Relaxed structures from a DFT study of Ag on Mo's site in MoTe2 (P63/mmc)

They can include metastable forms and reference structures, such as a clean host or a free molecule. Learned potentials proposed many of the starting structures, and made any amorphous part.

A periodic cell (AgMo17Te36, charge +3), relaxed in r2SCAN+rVV10 with forces of up to 0.21 eV/Å left:
54
Lattice="10.6266 0 0 5.3133 9.2029 0 0 0 14.1809" pbc="T T T"
Te 5.3 0.94 1.611
Te 8.903 7.168 1.6
Te 12.323 7.156 1.606
Te 8.749 0.873 1.821
Te 7.114 4.037 1.775
Te 3.527 4.052 1.772
Te 10.636 4.243 1.809
Te 5.309 7.12 1.758
Te 1.843 0.91 1.929
Mo 6.897 1.94 3.55
Mo 3.767 1.982 3.551
Ag 10.437 2.139 3.555
Mo 5.32 5.081 3.552
Mo 8.779 5.301 3.552
Mo 12.479 5.302 3.552
Mo 7.21 7.901 3.555
Mo 14.031 7.944 3.553
Mo 10.603 8.163 3.554
Te 1.848 0.911 5.178
Te 8.744 0.872 5.282
Te 3.528 4.048 5.333
Te 7.116 4.032 5.327
Te 10.635 4.243 5.296
Te 5.311 7.114 5.35
Te 5.303 0.941 5.491
Te 8.905 7.163 5.508
Te 12.325 7.155 5.499
Te 3.522 2.035 8.85
Te 10.611 2.033 8.841
Te 5.303 5.097 8.842
Te 7.064 8.174 8.85
Te 7.073 2.038 8.852
Te 8.838 5.1 8.856
Te 12.391 5.095 8.855
Te 10.616 8.174 8.87
Te 14.164 8.168 8.853
Mo 1.754 1.02 10.646
Mo 5.303 1.028 10.644
Mo 8.852 1.02 10.646
Mo 3.544 4.083 10.645
Mo 7.068 4.084 10.648
Mo 10.618 4.072 10.643
Mo 5.305 7.138 10.643
Mo 12.403 7.146 10.643
Mo 8.836 7.152 10.645
Te 3.523 2.036 12.438
Te 7.074 2.036 12.441
Te 10.612 2.033 12.449
Te 5.301 5.098 12.449
Te 8.841 5.097 12.434
Te 12.39 5.095 12.434
Te 7.064 8.171 12.435
Te 10.619 8.169 12.415
Te 14.162 8.165 12.436

A periodic cell (AgMo17Te36, charge +2, atomic moments summing to 0.9 μB), relaxed in r2SCAN+rVV10:
54
Lattice="10.6266 0 0 5.3133 9.2029 0 0 0 14.1809" pbc="T T T"
Te 5.36 0.956 1.613
Te 8.964 7.186 1.579
Te 12.386 7.178 1.629
Te 5.36 7.151 1.75
Te 1.94 0.882 1.829
Te 3.564 4.068 1.81
Te 7.138 4.073 1.752
Te 10.616 4.255 1.816
Te 8.837 0.971 1.89
Mo 3.778 1.941 3.549
Mo 7.277 7.92 3.55
Mo 14.109 7.996 3.549
Mo 6.92 2.014 3.551
Ag 10.779 2.105 3.55
Mo 5.404 5.124 3.55
Mo 12.446 5.303 3.55
Mo 8.764 5.353 3.551
Mo 10.654 8.171 3.55
Te 8.837 0.973 5.209
Te 1.938 0.882 5.269
Te 3.564 4.067 5.29
Te 7.14 4.071 5.347
Te 10.618 4.254 5.283
Te 5.359 7.147 5.351
Te 5.356 0.953 5.486
Te 8.965 7.186 5.522
Te 12.391 7.179 5.472
Te 10.623 2.047 8.842
Te 5.307 5.112 8.845
Te 14.171 8.184 8.849
Te 3.535 2.049 8.85
Te 7.085 2.05 8.853
Te 8.848 5.11 8.857
Te 12.396 5.108 8.851
Te 7.075 8.183 8.854
Te 10.626 8.187 8.868
Mo 1.766 1.033 10.646
Mo 5.314 1.04 10.645
Mo 8.864 1.033 10.644
Mo 3.545 4.096 10.645
Mo 7.077 4.098 10.646
Mo 10.628 4.088 10.643
Mo 5.311 7.155 10.642
Mo 8.851 7.161 10.643
Mo 12.408 7.158 10.642
Te 3.535 2.049 12.439
Te 7.086 2.05 12.439
Te 10.623 2.046 12.447
Te 5.306 5.113 12.444
Te 8.849 5.11 12.432
Te 12.395 5.11 12.438
Te 7.075 8.18 12.431
Te 10.628 8.181 12.416
Te 14.17 8.183 12.435

A periodic cell (AgMo17Te36, charge +2, atomic moments summing to 0.9 μB), relaxed in r2SCAN+rVV10 with forces of up to 0.20 eV/Å left:
54
Lattice="10.6266 0 0 5.3133 9.2029 0 0 0 14.1809" pbc="T T T"
Te 5.305 0.974 1.646
Te 8.915 7.193 1.578
Te 7.066 4.087 1.743
Te 5.303 7.146 1.744
Te 12.344 7.176 1.656
Te 1.882 0.836 1.777
Te 3.497 4.068 1.818
Te 10.515 4.286 1.771
Te 8.867 1.03 1.971
Mo 3.647 1.927 3.549
Ag 10.979 2.252 3.55
Mo 14.08 8 3.549
Mo 6.879 2.054 3.552
Mo 5.346 5.131 3.551
Mo 12.34 5.261 3.551
Mo 8.683 5.353 3.551
Mo 7.207 7.911 3.55
Mo 10.604 8.176 3.55
Te 8.864 1.03 5.13
Te 1.883 0.834 5.324
Te 3.497 4.066 5.282
Te 10.518 4.281 5.327
Te 7.069 4.087 5.356
Te 5.302 7.143 5.358
Te 12.348 7.178 5.446
Te 5.299 0.973 5.453
Te 8.916 7.192 5.523
Te 10.623 2.042 8.844
Te 5.304 5.105 8.847
Te 14.169 8.183 8.848
Te 3.536 2.044 8.851
Te 7.086 2.043 8.851
Te 8.845 5.106 8.859
Te 12.395 5.107 8.85
Te 7.074 8.176 8.858
Te 10.627 8.184 8.867
Mo 1.766 1.029 10.646
Mo 5.316 1.035 10.645
Mo 8.863 1.028 10.645
Mo 3.542 4.091 10.645
Mo 7.075 4.09 10.647
Mo 10.628 4.085 10.644
Mo 5.307 7.152 10.642
Mo 8.852 7.158 10.643
Mo 12.407 7.157 10.644
Te 3.536 2.044 12.44
Te 7.087 2.043 12.442
Te 10.622 2.043 12.446
Te 5.303 5.108 12.443
Te 8.846 5.105 12.429
Te 12.394 5.107 12.439
Te 7.073 8.173 12.429
Te 10.629 8.179 12.419
Te 14.168 8.182 12.438

A periodic cell (AgMo17Te36, charge +1, atomic moments summing to 1.6 μB), relaxed in r2SCAN+rVV10:
54
Lattice="10.6266 0 0 5.3133 9.2029 0 0 0 14.1809" pbc="T T T"
Te 5.305 0.931 1.56
Te 12.337 7.162 1.603
Te 1.947 0.943 1.718
Te 7.049 4.095 1.745
Te 8.906 7.138 1.65
Te 8.654 0.977 1.774
Te 3.47 4.061 1.77
Te 5.288 7.176 1.76
Te 10.592 4.112 1.884
Ag 10.627 1.63 3.481
Mo 3.766 1.958 3.521
Mo 6.809 2.024 3.521
Mo 5.272 5.098 3.526
Mo 12.404 5.313 3.533
Mo 7.201 8.085 3.511
Mo 13.989 8.059 3.523
Mo 10.646 8.176 3.531
Mo 8.742 5.249 3.55
Te 1.916 0.967 5.292
Te 8.682 1.001 5.251
Te 3.477 4.053 5.282
Te 7.035 4.092 5.322
Te 10.58 4.184 5.265
Te 5.292 7.184 5.282
Te 8.882 7.178 5.408
Te 5.312 0.936 5.488
Te 12.341 7.168 5.459
Te 3.55 2.048 8.825
Te 7.095 2.048 8.825
Te 10.635 2.041 8.813
Te 5.318 5.115 8.813
Te 8.862 5.107 8.816
Te 12.404 5.106 8.819
Te 7.089 8.177 8.822
Te 10.634 8.178 8.838
Te 14.18 8.182 8.818
Mo 1.78 1.025 10.615
Mo 5.327 1.031 10.615
Mo 8.873 1.026 10.615
Mo 3.556 4.098 10.613
Mo 7.091 4.1 10.613
Mo 10.636 4.087 10.612
Mo 5.323 7.158 10.614
Mo 8.863 7.152 10.613
Mo 12.417 7.154 10.613
Te 3.55 2.048 12.404
Te 7.095 2.049 12.405
Te 10.635 2.042 12.415
Te 5.319 5.114 12.413
Te 8.864 5.105 12.409
Te 12.402 5.105 12.409
Te 7.091 8.175 12.408
Te 10.635 8.174 12.393
Te 14.178 8.179 12.408

A periodic cell (AgMo17Te36, atomic moments summing to 2.5 μB), relaxed in r2SCAN+rVV10:
54
Lattice="10.6266 0 0 5.3133 9.2029 0 0 0 14.1809" pbc="T T T"
Te 5.32 0.969 1.607
Te 8.902 7.189 1.65
Te 12.351 7.192 1.605
Te 10.645 4.239 1.735
Te 5.325 7.132 1.733
Te 8.769 0.917 1.805
Te 1.846 0.953 1.809
Te 3.519 4.062 1.796
Te 7.113 4.069 1.76
Mo 3.726 1.94 3.53
Mo 6.92 1.982 3.531
Ag 10.434 2.175 3.531
Mo 5.336 5.112 3.531
Mo 8.847 5.269 3.528
Mo 12.411 5.316 3.531
Mo 7.179 8.023 3.53
Mo 14.079 7.99 3.529
Mo 10.649 8.202 3.531
Te 1.843 0.95 5.25
Te 8.767 0.917 5.258
Te 3.517 4.06 5.265
Te 7.116 4.069 5.299
Te 10.646 4.242 5.325
Te 5.323 7.132 5.327
Te 8.902 7.186 5.409
Te 5.316 0.968 5.455
Te 12.355 7.195 5.457
Te 3.539 2.048 8.823
Te 7.088 2.048 8.826
Te 10.628 2.048 8.818
Te 5.315 5.111 8.818
Te 8.853 5.114 8.826
Te 12.402 5.112 8.825
Te 7.082 8.183 8.822
Te 10.625 8.185 8.838
Te 14.175 8.183 8.827
Mo 1.773 1.029 10.618
Mo 5.316 1.036 10.621
Mo 8.865 1.031 10.619
Mo 3.55 4.095 10.619
Mo 7.086 4.096 10.619
Mo 10.631 4.094 10.618
Mo 5.321 7.156 10.618
Mo 8.853 7.162 10.619
Mo 12.407 7.161 10.618
Te 3.538 2.048 12.416
Te 7.09 2.048 12.414
Te 10.628 2.048 12.418
Te 5.314 5.111 12.419
Te 8.854 5.113 12.412
Te 12.401 5.112 12.411
Te 7.082 8.183 12.413
Te 10.628 8.181 12.402
Te 14.175 8.181 12.41

A periodic cell (AgMo17Te36, charge -1, atomic moments summing to 1.8 μB), relaxed in r2SCAN+rVV10 with forces of up to 0.12 eV/Å left:
54
Lattice="10.6266 0 0 5.3133 9.2029 0 0 0 14.1809" pbc="T T T"
Te 5.294 0.985 1.516
Te 1.982 1.014 1.709
Te 8.596 1.04 1.74
Te 8.889 7.203 1.672
Te 12.319 7.191 1.666
Te 3.442 4.134 1.822
Te 7.088 4.155 1.798
Te 5.287 7.218 1.751
Te 10.566 4.098 1.886
Ag 10.607 1.496 3.428
Mo 3.811 2.001 3.526
Mo 6.75 2.04 3.522
Mo 5.275 5.172 3.538
Mo 7.182 8.172 3.506
Mo 14.019 8.16 3.518
Mo 10.619 8.29 3.544
Mo 8.824 5.343 3.581
Mo 12.321 5.335 3.587
Te 8.684 1.109 5.244
Te 1.903 1.073 5.271
Te 3.47 4.123 5.285
Te 7.065 4.141 5.3
Te 5.289 7.243 5.285
Te 10.567 4.292 5.408
Te 8.853 7.282 5.404
Te 12.353 7.271 5.427
Te 5.303 1.009 5.539
Te 3.543 2.059 8.836
Te 7.094 2.06 8.839
Te 10.632 2.053 8.827
Te 5.316 5.125 8.821
Te 8.859 5.119 8.819
Te 12.4 5.12 8.815
Te 7.084 8.188 8.833
Te 10.628 8.187 8.845
Te 14.179 8.193 8.831
Mo 1.778 1.034 10.628
Mo 5.321 1.041 10.626
Mo 8.868 1.035 10.629
Mo 3.549 4.111 10.623
Mo 7.092 4.112 10.626
Mo 10.633 4.106 10.621
Mo 5.32 7.167 10.628
Mo 8.856 7.157 10.626
Mo 12.413 7.162 10.622
Te 3.546 2.062 12.415
Te 7.092 2.06 12.416
Te 10.633 2.056 12.426
Te 5.315 5.12 12.427
Te 8.864 5.114 12.429
Te 12.398 5.117 12.424
Te 7.089 8.185 12.421
Te 10.632 8.181 12.403
Te 14.174 8.187 12.422

A periodic cell (AgMo17Te36, charge -1, atomic moments summing to 1.6 μB), relaxed in r2SCAN+rVV10 with forces of up to 0.10 eV/Å left:
54
Lattice="10.6266 0 0 5.3133 9.2029 0 0 0 14.1809" pbc="T T T"
Te 5.295 1.027 1.598
Te 12.316 7.269 1.607
Te 10.625 4.319 1.738
Te 8.864 7.258 1.683
Te 8.746 0.956 1.831
Te 3.456 4.101 1.837
Te 7.088 4.123 1.798
Te 5.295 7.164 1.761
Te 1.779 1.035 1.872
Mo 3.725 1.955 3.551
Mo 6.857 2.005 3.553
Ag 10.259 2.354 3.559
Mo 5.29 5.148 3.552
Mo 8.845 5.321 3.552
Mo 12.356 5.406 3.554
Mo 14.036 8.019 3.551
Mo 7.126 8.088 3.552
Mo 10.628 8.291 3.552
Te 1.776 1.034 5.233
Te 8.74 0.956 5.279
Te 3.456 4.102 5.269
Te 7.089 4.123 5.306
Te 5.292 7.162 5.345
Te 10.628 4.327 5.375
Te 8.864 7.259 5.421
Te 5.288 1.028 5.506
Te 12.318 7.276 5.499
Te 10.629 2.042 8.848
Te 5.313 5.101 8.844
Te 7.079 8.176 8.849
Te 3.536 2.041 8.852
Te 7.091 2.041 8.854
Te 8.852 5.107 8.854
Te 12.402 5.107 8.854
Te 10.622 8.179 8.865
Te 14.178 8.177 8.856
Mo 1.772 1.02 10.648
Mo 5.315 1.03 10.649
Mo 8.867 1.024 10.648
Mo 3.549 4.087 10.649
Mo 7.084 4.089 10.648
Mo 10.629 4.09 10.648
Mo 5.32 7.145 10.648
Mo 8.849 7.155 10.647
Mo 12.406 7.156 10.646
Te 3.536 2.04 12.447
Te 7.092 2.042 12.444
Te 10.629 2.042 12.449
Te 8.851 5.108 12.443
Te 12.402 5.107 12.44
Te 7.08 8.176 12.446
Te 10.624 8.175 12.428
Te 14.176 8.174 12.437
Te 5.313 5.101 12.454

A periodic cell (AgMo17Te36, charge -2, atomic moments summing to 0.9 μB), relaxed in r2SCAN+rVV10:
54
Lattice="10.6266 0 0 5.3133 9.2029 0 0 0 14.1809" pbc="T T T"
Te 5.342 0.954 1.519
Te 12.355 7.163 1.643
Te 2.03 0.94 1.653
Te 8.643 0.992 1.729
Te 8.93 7.142 1.685
Te 3.453 4.085 1.834
Te 7.11 4.12 1.788
Te 5.317 7.169 1.757
Te 10.617 4.047 1.908
Ag 10.66 1.398 3.394
Mo 3.819 1.931 3.515
Mo 6.809 2.01 3.525
Mo 5.305 5.123 3.537
Mo 7.212 8.122 3.501
Mo 14.038 8.1 3.514
Mo 10.674 8.246 3.537
Mo 8.853 5.265 3.591
Mo 12.324 5.33 3.577
Te 8.753 1.077 5.237
Te 1.912 1.025 5.26
Te 3.469 4.069 5.251
Te 7.082 4.103 5.31
Te 5.323 7.197 5.279
Te 10.596 4.238 5.432
Te 8.889 7.234 5.396
Te 12.385 7.238 5.44
Te 5.341 0.967 5.521
Te 3.538 2.06 8.828
Te 7.088 2.062 8.833
Te 10.629 2.057 8.825
Te 5.308 5.127 8.816
Te 8.85 5.124 8.809
Te 12.396 5.122 8.81
Te 7.079 8.19 8.826
Te 10.622 8.187 8.84
Te 14.177 8.197 8.823
Mo 1.777 1.034 10.625
Mo 5.315 1.042 10.622
Mo 8.862 1.037 10.623
Mo 3.543 4.11 10.621
Mo 7.084 4.115 10.622
Mo 10.626 4.115 10.615
Mo 5.315 7.168 10.624
Mo 8.847 7.158 10.622
Mo 12.41 7.164 10.617
Te 3.543 2.062 12.415
Te 7.087 2.063 12.413
Te 10.628 2.061 12.42
Te 5.308 5.123 12.427
Te 8.856 5.116 12.426
Te 12.392 5.119 12.422
Te 7.083 8.185 12.419
Te 10.626 8.181 12.402
Te 14.17 8.191 12.418

A periodic cell (AgMo17Te36, charge -3, atomic moments summing to 1.7 μB), relaxed in r2SCAN+rVV10:
54
Lattice="10.6266 0 0 5.3133 9.2029 0 0 0 14.1809" pbc="T T T"
Te 1.978 0.906 1.586
Te 5.305 0.943 1.581
Te 12.325 7.136 1.635
Te 8.614 0.975 1.668
Te 8.888 7.093 1.697
Te 3.418 4.051 1.825
Te 7.038 4.102 1.755
Te 5.274 7.16 1.757
Te 10.581 4.001 1.898
Ag 10.631 1.353 3.386
Mo 3.707 1.892 3.512
Mo 6.836 2.025 3.519
Mo 5.266 5.103 3.529
Mo 7.178 8.124 3.49
Mo 13.992 8.108 3.503
Mo 10.649 8.184 3.529
Mo 8.769 5.18 3.581
Mo 12.286 5.3 3.561
Te 3.428 4.038 5.239
Te 1.866 0.985 5.318
Te 8.72 1.056 5.27
Te 7.006 4.091 5.333
Te 5.278 7.19 5.261
Te 10.562 4.188 5.412
Te 8.847 7.178 5.368
Te 12.355 7.201 5.427
Te 5.302 0.955 5.454
Te 3.541 2.052 8.81
Te 7.09 2.052 8.816
Te 10.631 2.05 8.83
Te 5.309 5.123 8.82
Te 8.854 5.118 8.791
Te 12.397 5.114 8.795
Te 7.085 8.183 8.807
Te 10.623 8.183 8.836
Te 14.172 8.194 8.801
Mo 1.796 1.018 10.616
Mo 5.316 1.047 10.614
Mo 8.848 1.021 10.616
Mo 3.531 4.095 10.613
Mo 7.101 4.101 10.612
Mo 10.625 4.123 10.608
Mo 8.841 7.144 10.612
Mo 5.314 7.181 10.612
Mo 12.419 7.151 10.607
Te 3.546 2.053 12.417
Te 7.089 2.054 12.413
Te 10.631 2.054 12.401
Te 5.311 5.119 12.404
Te 8.858 5.11 12.425
Te 12.393 5.112 12.42
Te 7.089 8.177 12.418
Te 10.628 8.177 12.389
Te 14.168 8.185 12.416

A periodic cell (AgMo17Te36, charge -3, atomic moments summing to 1.7 μB), relaxed in r2SCAN+rVV10:
54
Lattice="10.6266 0 0 5.3133 9.2029 0 0 0 14.1809" pbc="T T T"
Te 5.311 0.994 1.641
Te 12.347 7.221 1.627
Te 10.636 4.28 1.687
Te 5.295 7.109 1.749
Te 8.859 7.199 1.711
Te 8.79 0.9 1.761
Te 1.771 0.972 1.751
Te 3.441 4.036 1.843
Te 7.097 4.07 1.8
Mo 3.664 1.876 3.539
Mo 5.291 5.095 3.546
Mo 7.101 8.084 3.532
Mo 10.649 8.235 3.547
Mo 6.942 1.948 3.551
Ag 10.094 2.404 3.574
Mo 8.866 5.244 3.558
Mo 12.342 5.356 3.55
Mo 14.057 8.002 3.55
Te 3.446 4.035 5.249
Te 1.728 1.008 5.262
Te 7.09 4.071 5.301
Te 5.302 7.115 5.338
Te 8.768 0.892 5.359
Te 10.633 4.312 5.446
Te 8.844 7.218 5.381
Te 5.296 0.995 5.452
Te 12.343 7.221 5.474
Te 3.541 2.043 8.83
Te 7.093 2.045 8.836
Te 5.318 5.108 8.848
Te 8.856 5.119 8.835
Te 12.406 5.113 8.834
Te 7.085 8.185 8.824
Te 14.181 8.185 8.838
Te 10.636 2.049 8.853
Te 10.626 8.185 8.861
Mo 1.796 1.01 10.64
Mo 5.319 1.046 10.643
Mo 8.852 1.023 10.639
Mo 3.541 4.083 10.639
Mo 7.103 4.085 10.64
Mo 10.633 4.119 10.64
Mo 5.331 7.168 10.64
Mo 8.838 7.158 10.639
Mo 12.419 7.153 10.636
Te 7.096 2.043 12.45
Te 10.635 2.049 12.425
Te 5.319 5.106 12.433
Te 8.856 5.117 12.444
Te 12.407 5.113 12.44
Te 10.629 8.178 12.416
Te 14.179 8.181 12.434
Te 3.541 2.042 12.455
Te 7.089 8.183 12.459

A periodic cell (AgMo17Te36, charge -1, atomic moments summing to 1.6 μB), relaxed in r2SCAN+rVV10:
54
Lattice="10.6266 0 0 5.3133 9.2029 0 0 0 14.1809" pbc="T T T"
Te 5.332 0.964 1.565
Te 12.355 7.208 1.599
Te 8.913 7.205 1.654
Te 1.892 0.968 1.795
Te 8.752 0.968 1.848
Te 3.492 4.064 1.823
Te 7.107 4.091 1.781
Te 10.629 4.228 1.774
Te 5.326 7.159 1.77
Mo 3.775 1.918 3.541
Mo 6.834 1.984 3.541
Ag 10.603 2.02 3.542
Mo 5.32 5.114 3.542
Mo 8.846 5.298 3.54
Mo 12.384 5.353 3.542
Mo 14.03 8.007 3.542
Mo 7.213 8.065 3.544
Mo 10.67 8.232 3.542
Te 8.75 0.973 5.237
Te 1.891 0.966 5.29
Te 3.49 4.065 5.26
Te 7.109 4.091 5.301
Te 10.632 4.229 5.309
Te 5.324 7.158 5.316
Te 8.916 7.201 5.429
Te 5.327 0.964 5.517
Te 12.358 7.213 5.485
Te 3.539 2.048 8.838
Te 7.089 2.049 8.842
Te 10.628 2.048 8.832
Te 5.311 5.109 8.827
Te 8.852 5.11 8.836
Te 12.398 5.111 8.835
Te 7.079 8.178 8.835
Te 14.176 8.184 8.837
Te 10.623 8.181 8.854
Mo 1.773 1.025 10.631
Mo 5.316 1.034 10.634
Mo 8.866 1.029 10.632
Mo 3.548 4.096 10.632
Mo 7.083 4.098 10.633
Mo 10.628 4.096 10.632
Mo 5.317 7.153 10.632
Mo 8.849 7.156 10.632
Mo 12.408 7.158 10.63
Te 3.538 2.048 12.428
Te 7.092 2.049 12.426
Te 10.628 2.046 12.431
Te 5.31 5.111 12.438
Te 8.852 5.111 12.43
Te 12.399 5.111 12.426
Te 7.08 8.18 12.426
Te 10.626 8.177 12.411
Te 14.175 8.182 12.423

A periodic cell (AgMo17Te36, charge +1, atomic moments summing to 1.6 μB), relaxed in r2SCAN+rVV10 with forces of up to 0.10 eV/Å left:
54
Lattice="10.6266 0 0 5.3133 9.2029 0 0 0 14.1809" pbc="T T T"
Te 5.339 0.955 1.563
Te 12.368 7.189 1.622
Te 1.988 0.977 1.746
Te 8.934 7.164 1.666
Te 8.677 1.019 1.782
Te 3.49 4.086 1.79
Te 7.072 4.118 1.754
Te 5.318 7.203 1.791
Te 10.615 4.135 1.885
Ag 10.655 1.518 3.521
Mo 3.821 1.982 3.539
Mo 6.821 2.049 3.54
Mo 5.301 5.108 3.542
Mo 12.418 5.335 3.548
Mo 7.25 8.111 3.536
Mo 14.01 8.105 3.54
Mo 10.675 8.202 3.545
Mo 8.763 5.259 3.556
Te 1.971 0.991 5.317
Te 8.692 1.031 5.287
Te 3.493 4.08 5.296
Te 7.065 4.116 5.338
Te 10.607 4.176 5.256
Te 5.319 7.206 5.289
Te 8.923 7.184 5.423
Te 5.34 0.957 5.519
Te 12.371 7.194 5.469
Te 3.541 2.06 8.843
Te 7.086 2.062 8.845
Te 10.626 2.052 8.831
Te 5.308 5.127 8.832
Te 8.853 5.119 8.835
Te 12.394 5.117 8.836
Te 7.081 8.188 8.838
Te 14.171 8.192 8.836
Te 10.626 8.189 8.857
Mo 1.771 1.035 10.631
Mo 5.317 1.043 10.633
Mo 8.864 1.037 10.631
Mo 3.545 4.11 10.631
Mo 7.081 4.113 10.632
Mo 10.627 4.099 10.63
Mo 5.314 7.17 10.631
Mo 8.853 7.164 10.631
Mo 12.408 7.164 10.63
Te 3.541 2.059 12.42
Te 7.088 2.061 12.419
Te 10.627 2.052 12.43
Te 5.308 5.127 12.43
Te 8.854 5.117 12.426
Te 12.392 5.116 12.425
Te 7.082 8.186 12.424
Te 10.627 8.185 12.408
Te 14.17 8.19 12.424

A periodic cell (AgMo17Te36, atomic moments summing to 2.5 μB), relaxed in r2SCAN+rVV10:
54
Lattice="10.6266 0 0 5.3133 9.2029 0 0 0 14.1809" pbc="T T T"
Te 5.318 0.969 1.607
Te 12.351 7.19 1.628
Te 8.901 7.192 1.662
Te 1.883 0.958 1.788
Te 8.743 0.967 1.828
Te 3.512 4.077 1.806
Te 7.093 4.089 1.766
Te 10.612 4.223 1.774
Te 5.315 7.164 1.756
Mo 3.729 1.954 3.542
Mo 6.88 2.015 3.544
Ag 10.585 2.006 3.542
Mo 5.329 5.127 3.543
Mo 8.81 5.283 3.542
Mo 12.399 5.311 3.542
Mo 14.063 8.031 3.542
Mo 7.19 8.057 3.544
Mo 10.646 8.206 3.543
Te 1.88 0.958 5.296
Te 8.743 0.969 5.258
Te 3.511 4.076 5.279
Te 7.095 4.089 5.321
Te 10.615 4.224 5.311
Te 5.315 7.162 5.33
Te 8.902 7.19 5.425
Te 5.313 0.966 5.478
Te 12.354 7.192 5.457
Te 3.541 2.049 8.84
Te 7.087 2.049 8.842
Te 10.627 2.047 8.832
Te 5.313 5.113 8.832
Te 8.853 5.112 8.839
Te 12.399 5.11 8.836
Te 7.081 8.181 8.838
Te 14.173 8.183 8.839
Te 10.626 8.183 8.852
Mo 1.772 1.028 10.632
Mo 5.317 1.033 10.634
Mo 8.865 1.03 10.632
Mo 3.549 4.097 10.632
Mo 7.085 4.098 10.633
Mo 10.63 4.094 10.632
Mo 5.318 7.158 10.632
Mo 8.853 7.159 10.632
Mo 12.407 7.158 10.631
Te 3.54 2.048 12.426
Te 7.089 2.048 12.425
Te 10.627 2.047 12.431
Te 5.312 5.113 12.432
Te 8.854 5.111 12.426
Te 12.399 5.11 12.425
Te 7.082 8.181 12.424
Te 10.627 8.178 12.413
Te 14.172 8.181 12.424

A periodic cell (AgMo17Te36, charge +2, atomic moments summing to 0.9 μB), relaxed in r2SCAN+rVV10 with forces of up to 0.15 eV/Å left:
54
Lattice="10.6266 0 0 5.3133 9.2029 0 0 0 14.1809" pbc="T T T"
Te 5.329 0.942 1.568
Te 8.925 7.179 1.62
Te 12.359 7.184 1.569
Te 1.975 0.969 1.748
Te 7.056 4.112 1.746
Te 8.67 0.996 1.787
Te 3.522 4.08 1.764
Te 5.313 7.212 1.772
Te 10.627 4.139 1.99
Ag 10.65 1.585 3.527
Mo 3.794 1.986 3.531
Mo 6.828 2.037 3.532
Mo 5.292 5.129 3.534
Mo 8.729 5.32 3.534
Mo 12.499 5.38 3.536
Mo 7.238 8.09 3.529
Mo 13.988 8.063 3.532
Mo 10.666 8.164 3.532
Te 10.626 4.139 5.075
Te 1.972 0.969 5.311
Te 8.673 0.999 5.275
Te 3.522 4.077 5.302
Te 7.058 4.11 5.32
Te 5.315 7.212 5.294
Te 8.922 7.181 5.445
Te 5.326 0.941 5.495
Te 12.362 7.189 5.497
Te 3.542 2.059 8.833
Te 7.085 2.06 8.833
Te 10.626 2.051 8.815
Te 5.309 5.124 8.818
Te 8.856 5.113 8.825
Te 12.391 5.112 8.825
Te 7.08 8.186 8.829
Te 10.626 8.191 8.848
Te 14.171 8.19 8.826
Mo 1.768 1.037 10.621
Mo 5.319 1.044 10.623
Mo 8.867 1.037 10.62
Mo 3.547 4.11 10.619
Mo 7.08 4.111 10.62
Mo 10.628 4.093 10.618
Mo 5.315 7.165 10.617
Mo 8.855 7.16 10.618
Mo 12.407 7.16 10.619
Te 3.541 2.058 12.409
Te 7.087 2.061 12.41
Te 10.626 2.052 12.421
Te 5.31 5.124 12.419
Te 8.857 5.112 12.416
Te 12.39 5.111 12.414
Te 7.081 8.183 12.41
Te 10.627 8.184 12.396
Te 14.171 8.188 12.411
